{"formula": "MnFe2Pt2Ni7", "sg": "Pmmm", "xc": "DFT-PBE", "cell volume per atom [Å³/atom]": 12.1}
{"formula": "B2NAs", "sg": "Cmm2, #35", "xc": "GFN1-xTB (tight binding)", "remark": "doubtful: it relaxed to a cell whose proportions differ from the given one's by over 8%", "cell volume per atom [Å³/atom]": 13.3}
{"formula": "SiGe", "sg": "C2/c, #15", "case": "at 2 GPa", "xc": "DFT-PBEsol", "cell volume per atom [Å³/atom]": 21.0}
{"formula": "In6PAs5", "sg": "P3m1, #156", "xc": "SevenNet-l3i5 (machine-learned potential)", "cell volume per atom [Å³/atom]": 29.1}
{"formula": "Cd5ZnS5Se", "sg": "P2, #3", "xc": "DFT-PBEsol", "cell volume per atom [Å³/atom]": 24.3}
{"formula": "Hf3TiN4", "sg": "I4/mmm, #139", "case": "+1.2% equibiaxial strain in (001)", "xc": "DFT-PBE", "cell volume per atom [Å³/atom]": 11.5}
{"formula": "CoNiCu2", "sg": "P3m1, #156", "case": "-1% equibiaxial strain in (0001)", "xc": "EAM (force field)", "cell volume per atom [Å³/atom]": 11.3}
{"formula": "γ′-Fe4C", "sg": "Pm-3m, #221", "xc": "DFT-PBE", "cell volume per atom [Å³/atom]": 10.8}
{"formula": "SrFeNO2", "sg": "P4/mmm, #123", "xc": "PET-OMat-S (machine-learned potential)", "cell volume per atom [Å³/atom]": 12.3}
{"formula": "rock-salt hafnium(III) nitride", "xc": "AM05", "cell volume per atom [Å³/atom]": 11.4, "measured": "volume 11.53 Å³/atom (diffraction)"}
{"formula": "Ge3Si", "sg": "P3m1, #156", "xc": "GFN1-xTB (tight binding)", "cell volume per atom [Å³/atom]": 23.7}
{"formula": "InCu3O2", "sg": "R-3m", "xc": "DFT-PBE", "cell volume per atom [Å³/atom]": 16.6}
{"formula": "chalcopyrite magnesium silicon diphosphide", "case": "+3% equibiaxial strain in (001)", "xc": "DFT-PBE", "cell volume per atom [Å³/atom]": 21.4, "measured": "unstrained MgSiP2 (I-42d): volume 20.65 Å³/atom (diffraction)"}
{"formula": "Zr2Ti2CrN5", "sg": "Immm, #71", "case": "uniaxial strain ε = +4.5% along [100]", "xc": "DFT-PBEsol", "cell volume per atom [Å³/atom]": 10.6}
{"formula": "zinc-blende SnGe", "case": "at 4 GPa", "xc": "optB88-vdW", "cell volume per atom [Å³/atom]": 27.7}
{"formula": "Ta5NbC6", "sg": "Pmmm, #47", "case": "-3% equibiaxial strain in (001)", "xc": "DFT-PBE", "cell volume per atom [Å³/atom]": 10.8}
{"formula": "Na2PtO6", "sg": "R-3, #148", "xc": "LAK", "cell volume per atom [Å³/atom]": 11.4}
{"formula": "hafnium zirconate (HfZrO4)", "sg": "Pc, #7", "case": "-2.4% equibiaxial strain in (001)", "xc": "CHGNet 0.3.0 (machine-learned potential)", "cell volume per atom [Å³/atom]": 11.2}
{"formula": "NdNi8SiP4", "sg": "Pmmn, #59", "xc": "DFT-PBE", "cell volume per atom [Å³/atom]": 12.7}
{"formula": "MnP-type iron(III) phosphide", "case": "+3% equibiaxial strain in (010)", "xc": "DFT-PBEsol", "cell volume per atom [Å³/atom]": 11.3, "measured": "unstrained FeP (Pnma): volume 11.80 Å³/atom (diffraction)"}
{"formula": "Ga2SSe2", "sg": "P3m1, #156", "case": "at 3 GPa", "xc": "PBE+D3(BJ)", "cell volume per atom [Å³/atom]": 19.5}
{"formula": "silicon(IV) oxide (SiO2)", "sg": "C2, #5", "case": "+0.75% equibiaxial strain in (001)", "xc": "BKS (force field)", "cell volume per atom [Å³/atom]": 17.8, "measured": "unstrained SiO2 (P3221): volume 12.55 Å³/atom (diffraction)"}
{"formula": "MgGeO2", "sg": "C2/m", "case": "at 3 GPa", "xc": "DFT (LDA)", "cell volume per atom [Å³/atom]": 11.2}
{"formula": "Sn2Ge5Se7", "sg": "C2/m, #12", "case": "uniaxial strain ε = -2% along [001]", "xc": "DFT-PBEsol", "cell volume per atom [Å³/atom]": 22.7}
{"formula": "TiMoN2", "sg": "P-3m1, #164", "xc": "MACE-MPA-0 (machine-learned potential)", "cell volume per atom [Å³/atom]": 9.9}
{"formula": "InSe", "sg": "F-43m", "xc": "PBE+D3(BJ)", "cell volume per atom [Å³/atom]": 34.4}
{"formula": "CdZnSe2", "sg": "P3m1", "case": "-0.5% biaxial strain in the (0001) plane", "xc": "PET-MAD-S 1.6 (machine-learned potential)", "cell volume per atom [Å³/atom]": 25.5}
{"formula": "NbZrCN", "sg": "P4/mmm, #123", "xc": "DFT-PBE", "cell volume per atom [Å³/atom]": 11.7}
{"formula": "HfV2H4", "sg": "I41/a, #88", "case": "-0.5% equibiaxial strain in (001)", "xc": "PET-OMat-S (machine-learned potential)", "cell volume per atom [Å³/atom]": 8.1}
{"formula": "Hf5NbN6", "sg": "P-3m1", "case": "-0.5% biaxial strain in the (0001) plane", "xc": "DFT (r2SCAN)", "cell volume per atom [Å³/atom]": 11.3}
{"formula": "NiPt5GeSi5", "sg": "Pm, #6", "xc": "MACE-MPA-0 (machine-learned potential)", "cell volume per atom [Å³/atom]": 14.3}
{"formula": "Co2AgCu2", "sg": "R-3m, #166", "xc": "EAM (force field)", "cell volume per atom [Å³/atom]": 12.9}